We ran DFT-LDA on the (10-11) surface of hcp Ru (space group P63/mmc) (4.1 Å film) and found that its calculated E_g is 0.00 eV. Experimentally, bulk Ru (P63/mmc) has a band gap of 0 eV (a metal, no gap).

When ordered Nb5Mo0.5W0.5 (space group C2/m, no. 12) is calculated with HSEsol, the electronic density of states near the Fermi level (within about 0.4 eV) is 0.996 states/eV per atom.

When neutral H_i in SrRhF6 (space group R-3m, no. 166) (24-atom supercell) is calculated with GGA-PBEsol, the electronic density of states near the Fermi level (within about 0.4 eV) is 0.604 states/eV per atom, the degree of spin polarisation around E_F is -40.92 %, the total magnetic moment per cell is 2 Bohr magnetons and the max. atomic spin moment m_s is 0.518 Bohr magnetons.

When Pb_As in Rb2AsP2 (space group Fmmm, no. 69) (1 in every 6 substituted) is calculated with r2SCAN+rVV10 (remark: doubtful: the moment doesn't fit the electron count, so bands are partly filled on this k-mesh), the total magnetic moment per cell is 0.698 Bohr magnetons and the max. atomic spin moment m_s is 0.107 Bohr magnetons.

We ran HSE on the (001) facet of cesium borohydride (space group F-43m, no. 216) (film thickness 7.2 Å) and found that its ionization potential is 7.29 eV.

We ran PET-OMAD-S (machine-learned potential) on a 2D sheet of Lu2SnCl2 (space group P-3m1, no. 164) (layer count 1) (remark: doubtful: it includes the strain energy of another functional's geometry) and found that its E_form is -1.36 eV/atom.

We ran HISS on the (111) facet of Mg2Sc6N (space group Fm-3m, no. 225) (film thickness 10.4 Å) and found that its calculated E_g is 0.00 eV.

We ran DFT-LDA on a 2D sheet of CuRuBr6 (space group C2/m, no. 12) (number of layers: 2) (remark: doubtful) and found that its work function φ is 6.32 eV.

When MoCr7 (space group R-3m, no. 166) is calculated with r²SCAN, the electronic density of states near the Fermi level (within about 0.4 eV) is 0.711 states/eV per atom.

We ran r²SCAN on Co substituting for Cr in MgCr2Te4 (space group I41/amd) (1 in 8) and found that its total magnetic moment per cell is 21 Bohr magnetons and its max. atomic spin moment m_s is 3.285 Bohr magnetons.

We ran vdW-DF3-opt2 on a (110)-oriented slab of lanthanum antimonide (~15 Å thick, outermost La replaced by Y) (remark: doubtful) and found that its work function φ is 4.07 eV.

When Os3As2 (space group P-3m1, no. 164) is calculated with GGA-PBEsol, the electronic density of states near the Fermi level (within about 0.4 eV) is 0.699 states/eV per atom.

We ran r2SCAN+SOC on the (11-20) facet of HfZrSbAs (space group P-6m2, no. 187) (film thickness 9.7 Å) and found that its work function φ is 4.00 eV.

When the (100) facet of Al5P2AsSb2 (space group Imm2, no. 44) (film thickness 6.1 Å) is calculated with HSE, the calculated smallest direct gap is 0.885 eV.

We ran HSE06@PBE on PbCdSe2 (space group P63mc) and found that its calculated largest gap near E_F is 1.646 eV and its calculated energy separation between the highest filled and lowest empty states is 1.646 eV.

When Hf2Se3 (space group P2_1/m, no. 11) is calculated with r²SCAN, the electronic density of states near the Fermi level (within about 0.2 eV) is 0.207 states/eV per atom.

We ran r2SCAN+D3(BJ)-ATM on ordered Mg0.5Zn0.5La (space group P4/mmm, no. 123) and found that its electronic density of states near the Fermi level (within about 0.4 eV) is 0.881 states/eV per atom.

We ran DFT-LDA on the (010) facet of CoFe (space group Cmme, no. 67) (film thickness 5.9 Å) (remark: doubtful: it includes the strain energy of another functional's geometry) and found that its surface energy γ is 3.09 J/m^2.

When the (001) facet of ordered Ta0.8Nb0.2C (space group I4/m, no. 87) (film thickness 6.7 Å) is calculated with HSE12s (remark: doubtful: it includes the strain energy of another functional's geometry), the surface energy γ is 1.73 J/m^2.

We ran r²SCAN on MnCoPtGa (space group F-43m) (remark: doubtful: it includes the strain energy of another functional's geometry) and found that its E_form is -0.55 eV/atom.

When Hg substituting for In in Ca2PdIn (space group P4/mmm) (1 in 8) is calculated with GGA-PBEsol, the substitutional energy is -0.26 eV.

We ran GGA-PBEsol on Mg2Zn3Se4Te (space group R3m, no. 160) and found that its Debye temperature (elastic) is 228.1 K.

When In8TeS2Se5 (space group Pm) is calculated with DFT-LDA (remark: doubtful: it includes the strain energy of another functional's geometry), the E_form is -0.49 eV/atom.

When Ta2VSi2 (space group P4/mbm) is calculated with N12, the mean atomic volume is 14.8 Å3/atom.

When Au2Al2STe3 (space group P1, no. 1) is calculated with GGA-PBEsol, the ρ is 6.804 g cm⁻³, the mean nearest-neighbour (NN) spacing is 2.456 Å and the average distance between Au and its 4 nearest neighbours is 2.786 Å.

We ran HSE on the (10-10) facet of HfPdAs (space group P-62m, no. 189) (film thickness 11.5 Å) and found that its electronic density of states near the Fermi level (within about 0.2 eV) is 0.415 states/eV per atom.

We ran r²SCAN on neutral V_Nb in a sheet of TaNbAgS4 (28-atom supercell) and found that its electronic density of states near the Fermi level (within about 0.4 eV) is 0.452 states/eV per atom.

We ran r²SCAN on Cl_S (next to 1 Re and 2 W) in a sheet of TaWReS6 (1 in every 30 substituted) and found that its unit-cell parameter a is 3.213 Å, its lattice parameter b is 16.63 Å, its geometric thickness (center to center of the outermost atoms) is 3.333 Å, its ⟨d⟩ from the doped site to its 3 NNs is 2.562 Å and its relative variation of the area per atom is 0.335 %.

We ran HSE on the (11-20) surface of Co4Pd (space group R-3m) (6.3 Å film) (remark: doubtful: the cells may be in different spin or electronic states, so their differences needn't come from the stated change) and found that its magnetic moment is 1.66 μ_B/atom.

We ran r²SCAN on MgScCu2Ga2 (space group P-3m1) and found that its unit-cell parameter a is 4.258 Å and its lattice parameter c is 6.106 Å.

When the (110) facet of AgAuPdSn (space group F-43m, no. 216) (film thickness 18.4 Å) is calculated with HISS, the work function φ is 4.57 eV.

When MgZrRhGa (space group F-43m, no. 216) is calculated with MS0, the calculated E_g is 0.00 eV.